First-principles data

Compound	Space group	observed	Functional	Remark	Result
perovskite Mn₂FeSbO₆	-	-	r2SCAN+U	-	highest phonon frequency 717 cm-1; highest longitudinal phonon frequency at gamma 712 cm-1; mean phonon frequency 339 cm-1; Debye temperature of the mean phonon frequency 651 K; widest phonon gap 0 cm-1; zero point energy 63.1 meV/atom
Mo₃Te₂Se₂S₂	P3m1, no. 156	-	r2SCAN+rVV10	has imaginary modes; may be too low, without LO-TO splitting	highest phonon frequency 442 cm-1
ordered Sn₀.₂₅Ge₀.₂₅Si₀.₅	I4̄2d, no. 122	-	DFT-r2SCAN	-	highest phonon frequency 394 cm-1; mean phonon frequency 239 cm-1; Debye temperature of the mean phonon frequency 459 K; widest phonon gap 101 cm-1; zero point energy 44.5 meV/atom; isochoric specific heat at 298 K 0.353 J/(g K)
InAlWO₆	P3̄1c, no. 163	-	DFT-r2SCAN	-	highest phonon frequency 841 cm-1; mean phonon frequency 410 cm-1; Debye temperature of the mean phonon frequency 787 K; widest phonon gap 29 cm-1; zero point energy 76.3 meV/atom; isochoric specific heat at 298 K 0.379 J/(g K)
Ag2CrTi2S6	C2/m	-	DFT-r2SCAN	has imaginary modes; may be too low, without LO-TO splitting	highest phonon frequency 393 cm-1
MgInAlSe4	I-4	-	r2SCAN+rVV10	-	highest phonon frequency 392 cm-1; highest longitudinal phonon frequency at gamma 392 cm-1; mean phonon frequency 180 cm-1; Debye temperature of the mean phonon frequency 345 K; widest phonon gap 44 cm-1; zero point energy 33.5 meV/atom
ordered Hg₀.₅Cd₀.₅Te	I4̄2d, no. 122	-	r2SCAN+rVV10	-	highest phonon frequency 160 cm-1; highest longitudinal phonon frequency at gamma 160 cm-1; mean phonon frequency 92 cm-1; Debye temperature of the mean phonon frequency 177 K; widest phonon gap 14 cm-1; zero point energy 17.2 meV/atom
Sr₄Fe₄O₁₁	Cmmm, no. 65	-	r2SCAN+U	-	highest phonon frequency 699 cm-1; highest longitudinal phonon frequency at gamma 698 cm-1; mean phonon frequency 305 cm-1; Debye temperature of the mean phonon frequency 585 K; widest phonon gap 0 cm-1; zero point energy 56.7 meV/atom
LSO (Lu₂SiO₅)	-	-	DFT-r2SCAN	-	highest phonon frequency 1057 cm-1; highest longitudinal phonon frequency at gamma 1054 cm-1; mean phonon frequency 406 cm-1; Debye temperature of the mean phonon frequency 779 K; widest phonon gap 233 cm-1; zero point energy 75.5 meV/atom
TeSe₅	C2, no. 5	-	r2SCAN+rVV10	-	highest phonon frequency 243 cm-1; mean phonon frequency 123 cm-1; Debye temperature of the mean phonon frequency 236 K; widest phonon gap 25 cm-1; zero point energy 22.9 meV/atom; isochoric specific heat at 298 K 0.276 J/(g K)
brizziite (NaSbO₃)	-	-	DFT-r2SCAN	-	highest phonon frequency 693 cm-1; highest longitudinal phonon frequency at gamma 693 cm-1; mean phonon frequency 366 cm-1; Debye temperature of the mean phonon frequency 702 K; widest phonon gap 88 cm-1; zero point energy 68.1 meV/atom
NaCu₂(SeO₄)₂(OH)₂	C2/m, no. 12	-	DFT-r2SCAN	-	highest phonon frequency 3486 cm-1; highest longitudinal phonon frequency at gamma 3486 cm-1; mean phonon frequency 534 cm-1; Debye temperature of the mean phonon frequency 1024 K; widest phonon gap 2306 cm-1; zero point energy 99.2 meV/atom
CaPd(BO₃)₂	R3̄, no. 148	-	DFT-r2SCAN	-	highest phonon frequency 1336 cm-1; highest longitudinal phonon frequency at gamma 1336 cm-1; mean phonon frequency 538 cm-1; Debye temperature of the mean phonon frequency 1031 K; widest phonon gap 252 cm-1; zero point energy 100.0 meV/atom
GeS₂	P4₂/nmc, no. 137	GeS2 (amorphous): Debye temperature = 170 K (low-temperature limit)	r2SCAN+rVV10	-	highest phonon frequency 464 cm-1; highest longitudinal phonon frequency at gamma 464 cm-1; mean phonon frequency 241 cm-1; Debye temperature of the mean phonon frequency 462 K; widest phonon gap 86 cm-1; zero point energy 44.8 meV/atom
ZrSeS	P2₁/m, no. 11	-	r2SCAN+rVV10	-	highest phonon frequency 332 cm-1; highest longitudinal phonon frequency at gamma 328 cm-1; mean phonon frequency 184 cm-1; Debye temperature of the mean phonon frequency 352 K; widest phonon gap 0 cm-1; zero point energy 34.2 meV/atom
BiRuO5	P1	-	r2SCAN+rVV10	has imaginary modes; may be too low, without LO-TO splitting	highest phonon frequency 826 cm-1
Cs2P2S6	Immm	-	r2SCAN+rVV10	-	highest phonon frequency 688 cm-1; highest longitudinal phonon frequency at gamma 688 cm-1; mean phonon frequency 231 cm-1; Debye temperature of the mean phonon frequency 442 K; widest phonon gap 103 cm-1; zero point energy 42.9 meV/atom
BaMg₂Sb₂	I4/mmm, no. 139	-	r2SCAN+rVV10	-	highest phonon frequency 309 cm-1; highest longitudinal phonon frequency at gamma 276 cm-1; mean phonon frequency 141 cm-1; Debye temperature of the mean phonon frequency 270 K; widest phonon gap 49 cm-1; zero point energy 26.1 meV/atom
ScInSe2	R-3m	-	r2SCAN+rVV10	may be too low, without LO-TO splitting	highest phonon frequency 295 cm-1
Sr₃Cu₂Zn₂As₄	P3̄m1, no. 164	-	DFT-r2SCAN	may be too low, without LO-TO splitting	highest phonon frequency 220 cm-1
Zn₇P₁₀	Fdd2, no. 43	-	DFT-r2SCAN	-	highest phonon frequency 497 cm-1; mean phonon frequency 234 cm-1; Debye temperature of the mean phonon frequency 448 K; widest phonon gap 66 cm-1; zero point energy 43.5 meV/atom; isochoric specific heat at 298 K 0.486 J/(g K)
FrNiAlF6	Imma	-	r2SCAN+U	-	highest phonon frequency 698 cm-1; highest longitudinal phonon frequency at gamma 681 cm-1; mean phonon frequency 295 cm-1; Debye temperature of the mean phonon frequency 565 K; widest phonon gap 0 cm-1; zero point energy 54.8 meV/atom
Eu₂PdH₄	Pnma, no. 62	-	DFT-r2SCAN	-	highest phonon frequency 1471 cm-1; mean phonon frequency 482 cm-1; Debye temperature of the mean phonon frequency 926 K; widest phonon gap 576 cm-1; zero point energy 89.7 meV/atom; isochoric specific heat at 298 K 0.284 J/(g K)
La₆MnSn₂S₁₄	P3, no. 143	-	DFT-r2SCAN	-	highest phonon frequency 401 cm-1; highest longitudinal phonon frequency at gamma 401 cm-1; mean phonon frequency 180 cm-1; Debye temperature of the mean phonon frequency 346 K; widest phonon gap 34 cm-1; zero point energy 33.5 meV/atom
Cs₂CoCl₄	Pnma, no. 62	-	r2SCAN+U+rVV10	-	highest phonon frequency 340 cm-1; highest longitudinal phonon frequency at gamma 336 cm-1; mean phonon frequency 123 cm-1; Debye temperature of the mean phonon frequency 236 K; widest phonon gap 127 cm-1; zero point energy 22.9 meV/atom
CuAu-ordered In₀.₅Al₀.₅As	-	-	r2SCAN+rVV10	-	highest phonon frequency 372 cm-1; highest longitudinal phonon frequency at gamma 371 cm-1; mean phonon frequency 192 cm-1; Debye temperature of the mean phonon frequency 369 K; widest phonon gap 62 cm-1; zero point energy 35.8 meV/atom
Na₂PdF₄	P2₁/c, no. 14	-	DFT-r2SCAN	-	highest phonon frequency 575 cm-1; highest longitudinal phonon frequency at gamma 575 cm-1; mean phonon frequency 248 cm-1; Debye temperature of the mean phonon frequency 475 K; widest phonon gap 92 cm-1; zero point energy 46.1 meV/atom
NbIrS₄	Pmn2₁, no. 31	-	r2SCAN+rVV10	-	highest phonon frequency 440 cm-1; mean phonon frequency 255 cm-1; Debye temperature of the mean phonon frequency 490 K; widest phonon gap 27 cm-1; zero point energy 47.5 meV/atom; isochoric specific heat at 298 K 0.315 J/(g K)
MnZrSe₃	P2₁/m, no. 11	-	r2SCAN+rVV10	-	highest phonon frequency 260 cm-1; mean phonon frequency 143 cm-1; Debye temperature of the mean phonon frequency 274 K; widest phonon gap 0 cm-1; zero point energy 26.5 meV/atom; isochoric specific heat at 298 K 0.311 J/(g K)
C₂H₄O₂N₂	P2₁/c, no. 14	-	r2SCAN+rVV10	-	highest phonon frequency 3141 cm-1; highest longitudinal phonon frequency at gamma 3140 cm-1; mean phonon frequency 1094 cm-1; Debye temperature of the mean phonon frequency 2099 K; widest phonon gap 1249 cm-1; zero point energy 203.5 meV/atom
BaIr₂P₂	I4/mmm, no. 139	Debye temperature = 292 K (ThCr2Si2-type tetragonal, ceramic, calorimetric, low-temperature specific heat)	DFT-r2SCAN	-	highest phonon frequency 433 cm-1; mean phonon frequency 190 cm-1; Debye temperature of the mean phonon frequency 364 K; widest phonon gap 121 cm-1; zero point energy 35.3 meV/atom; isochoric specific heat at 298 K 0.195 J/(g K)
Co₂SiO₄	Fd3̄m, no. 227	Co2SiO4 (Pnma): Debye temperature = 548 K (single crystal, from elastic constants, mean sound speed from measured single-crystal elastic constants)	r2SCAN+U	-	highest phonon frequency 949 cm-1; highest longitudinal phonon frequency at gamma 933 cm-1; mean phonon frequency 423 cm-1; Debye temperature of the mean phonon frequency 812 K; widest phonon gap 200 cm-1; zero point energy 78.7 meV/atom